{"compound": "PtTeSe", "space_group": "#156", "method": "OFR2", "cell volume per atom [Å³/atom]": 22.3}
{"compound": "AgIrS₂", "space_group": "#160", "method": "evGW0@PBEsol", "computed smallest valence-to-conduction band gap at the same k-point [eV]": 0.733}
{"compound": "MnNi₅", "space_group": "#65", "system": "applied [100]–[010] shear of +1.12%", "method": "r2SCAN+rVV10", "net magnetization [μB per atom]": 1.17}
{"compound": "MgCd₂S₂Se", "space_group": "#119", "method": "r2SCAN+D3(BJ)", "directionally averaged hole effective mass (harmonic mean) [m_e]": 0.446}
{"compound": "h-boron nitride", "space_group": "#194", "system": "applied [112̄0]–[0001] shear of +3.6%", "method": "HSE", "remark": "doubtful: the step to a band edge, which was taken from another method's bands, may not hold here", "computed bandgap [eV]": 5.53, "expt.": "unstrained BN (hexagonal, P63/mmc): band gap = 5.9 eV"}
{"compound": "ordered GeS₀.₂₅Se₀.₅Te₀.₂₅", "space_group": "#65", "method": "HSE", "cell volume per atom [Å³/atom]": 22.5}
{"compound": "ordered In₀.₇₅Al₀.₂₅P₀.₅Sb₀.₅", "space_group": "#25", "method": "PET-OMat-S+D3(BJ) (machine-learned potential)", "G_H [GPa]": 24.65, "E_Hill [GPa]": 64.27, "VRH Poisson's ratio": 0.303, "Vickers hardness H_V from an empirical formula [GPa]": 3.723, "isotropic aggregate V_P [km/s]": 4.208, "polycrystalline transverse sound velocity [km/s]": 2.235}
{"compound": "3R graphite (carbon)", "system": "-0.8% (0001) biaxial strain", "method": "r2SCAN+rVV10", "remark": "without LO-TO splitting", "top zone-centre optical mode [cm⁻¹]": 1638, "expt.": "unstrained C (diamond, Fd-3m): highest zone-centre phonon = 1332 cm⁻¹ (single crystal, Raman)"}
{"compound": "La2GeMoO8", "space_group": "I-4", "system": "+2.4% biaxial strain in the (001) plane", "method": "GGA-PBEsol", "frequency of the lowest Γ-point optical mode (negative values denote imaginary frequencies) [cm⁻¹]": 85.86, "relative permittivity ε_r (electronic contribution, averaged over directions)": 4.732, "long-wavelength index of refraction (isotropic average)": 2.175, "extraordinary minus ordinary refractive index": -0.059}
{"compound": "AgCu₂VSe₄", "space_group": "#111", "method": "r2SCANh", "computed smallest valence-to-conduction band gap at the same k-point [eV]": 1.881}
{"compound": "Mg3BN3", "space_group": "P4/mmm", "system": "at 10 GPa", "method": "LDA", "cell volume per atom [Å³/atom]": 9.7, "expt.": "Mg3BN3 (P63/mmc) at ambient pressure: volume = 12.46 Å³/atom (diffraction)"}
{"compound": "Ta3Ni2", "space_group": "I4/mmm", "method": "BEEF-vdW", "remark": "without LO-TO splitting", "top zone-centre optical mode [cm⁻¹]": 213}
{"compound": "HfVInN", "space_group": "#164", "method": "GGA-PBEsol", "density of states within about 0.2 eV of the Fermi energy [states/eV per atom]": 0.505, "G_H [GPa]": 84.62, "E_Hill [GPa]": 214.9, "C11 [GPa]": 262.1, "C12 [GPa]": 106.3, "C13 [GPa]": 101.3}
{"compound": "Y₂Au₂Te", "space_group": "#187", "method": "GGA-PBEsol", "D_calc [g/cc]": 9.033, "mean NN distance [Å]": 2.948, "unit cell dimension a [Å]": 4.561, "cell length c [Å]": 7.135, "average of the 3 shortest interatomic distances from the Au site [Å]": 2.634}
{"compound": "Sn4SiGe5", "space_group": "Cm", "method": "GGA-PBEsol", "frequency of the lowest Γ-point optical mode (negative values denote imaginary frequencies) [cm⁻¹]": 47.51}
{"compound": "MgPtTe", "space_group": "#216", "method": "PET-MAD-S 1.6 (machine-learned potential)", "frequency of the lowest Γ-point optical mode (negative values denote imaginary frequencies) [cm⁻¹]": 113.1}
{"compound": "Ti₂RuSi₂", "space_group": "#127", "method": "GGA-PBEsol", "density of states within about 0.2 eV of the Fermi energy [states/eV per atom]": 0.646, "G_H [GPa]": 107.3, "E_Hill [GPa]": 269.9, "C11 [GPa]": 340.8, "C12 [GPa]": 152.0, "C13 [GPa]": 125.4}
{"compound": "rhombohedral KNbO3", "space_group": "R3m", "method": "DSH", "computed smallest valence-to-conduction band gap at the same k-point [eV]": 5.663}
{"compound": "β-Ga2Se3", "space_group": "Cc", "system": "-0.8% biaxial strain in the (001) plane", "method": "r²SCAN", "cell volume per atom [Å³/atom]": 24.8, "expt.": "unstrained Ga2Se3 (Cc): volume = 24.56 Å³/atom (diffraction)"}
{"compound": "ZnCd3SeTe3", "space_group": "R3m", "method": "N12", "formation energy from the elements [eV/atom]": -0.38}
{"compound": "CuHg₂AlS₄", "space_group": "#121", "method": "GGA-PBEsol", "cell volume per atom [Å³/atom]": 21.4}
{"compound": "ordered In₀.₆Ga₀.₄P", "space_group": "#119", "method": "GGA-PBEsol", "electron effective mass [m_e]": 0.07}
{"compound": "carbon dioxide", "space_group": "#5", "method": "GGA-PBEsol", "computed bandgap [eV]": 7.59}
{"compound": "Zn₂Sn₃O₈", "space_group": "#12", "method": "GGA-PBEsol", "formation energy from the elements [eV/atom]": -1.57}
{"compound": "LaYCu₂In₆", "space_group": "#38", "method": "GGA-PBEsol", "formation energy from the elements [eV/atom]": -0.34}
{"compound": "K₂MgGeO₄", "space_group": "#82", "method": "vdW-DF-C09", "directionally averaged hole effective mass (harmonic mean) [m_e]": 3.817}
{"compound": "skippenite (Bi₂Se₂Te)", "space_group": "#166", "method": "r2SCAN+D3(BJ)", "remark": "without LO-TO splitting", "top zone-centre optical mode [cm⁻¹]": 172, "expt.": "highest zone-centre phonon = 159 cm⁻¹ (rhombohedral tetradymite-type, 300 K, polarised micro-Raman)"}
{"compound": "lanthanum niobate", "space_group": "#88", "system": "under uniaxial strain of +1.5% in the [001] direction", "method": "r2SCAN+SOC", "cell volume per atom [Å³/atom]": 14.3, "expt.": "unstrained LaNbO4 (C2/c): volume = 13.95 Å³/atom (diffraction)"}
{"compound": "ordered TaGe₀.₅Si₁.₅", "space_group": "#8", "method": "r²SCAN", "D_calc [g/cc]": 9.636, "mean NN distance [Å]": 2.683, "unit cell dimension a [Å]": 8.860, "cell parameter along the b axis [Å]": 3.296, "cell length c [Å]": 6.595, "conventional unit cell angle β [deg]": 111.8}
{"compound": "GaAlB₃N₅", "space_group": "#160", "method": "GGA-PBEsol", "extraordinary minus ordinary refractive index": 0.018}
{"compound": "2H-gallium(III) phosphide", "method": "r²SCAN", "cell volume per atom [Å³/atom]": 20.3, "expt.": "GaP (F-43m): volume = 20.24 Å³/atom (diffraction)"}
{"compound": "VSn₂I₆", "space_group": "#12", "method": "PBEsol+DMFT", "largest paramagnetic-state d-shell local moment at long times [μ_B]": 3.005, "maximum equal-time d-shell moment [μ_B]": 3.086}